DFT results

| Compound | Space group | System | Functional | Remark | Calculated E_g [eV] | experiment |
|---|---|---|---|---|---|---|
| hexagonal nickel selenide | P6_3/mmc | - | PW91 | - | 0.0 | - |
| RbO | P63/mmc | - | revPBE+D3 | doubtful: it relaxed to a cell whose proportions differ from the given one's by over 8% | 2.3 | - |
| Cd2SnSSe2 | I4mm | - | LAK | - | 0.0 | - |
| HfTaCN | P3m1 | - | WC | - | 0.0 | - |
| sphalerite (zinc sulfide) | - | (001) in-plane biaxial strain of -1% | GW (G₀W₀@PBE) | - | 3.4 | unstrained ZnS (sphalerite, F-43m): band gap 3.6 eV (at Γ) |
| ordered Si0.5Ge0.5 | P-6m2 | - | HSE06@PBE | - | 0.9 | Si0.5Ge0.5 (alloy, amorphous): optical gap 1.43 eV (film, hydrogenated a-Si,Ge:H, about 50 at.% Ge, magnetron sputtered, Tauc plot) |
| B3As2N | P3m1 | - | HSE06 | - | 0.4 | - |
| antifluorite sodium selenide | - | - | HSE06@PBE | - | 2.9 | - |
| ZnNa2Ge | F-43m | - | BLYP | - | 0.0 | - |
| iridium | - | (001) in-plane biaxial strain of -1.5% | r2SCAN | - | 0.0 | unstrained Ir (fcc, Fm-3m): band gap 0 eV (a metal, no gap) |
| CuLaS2 | R-3m | - | HSE06 | - | 3.4 | - |
| antifluorite lithium telluride | Fm-3m | [111] axis strained uniaxially by +1.2% | GW (G₀W₀@PBE) | - | 3.6 | - |
| CrB-type calcium monosilicide | Cmcm | - | LDA | - | 0.0 | - |
| rock-salt cesium chloride | - | - | PBEsol | - | 4.9 | CsCl (Pm-3m): band gap 8.3 eV |
| MoNi | Pm-3m | keeping the WMo lattice | optB88-vdW | - | 0.0 | - |
| ScAu | Pm-3m | - | LDA | - | 0.0 | band gap 0 eV (CsCl type, a metal, no gap) |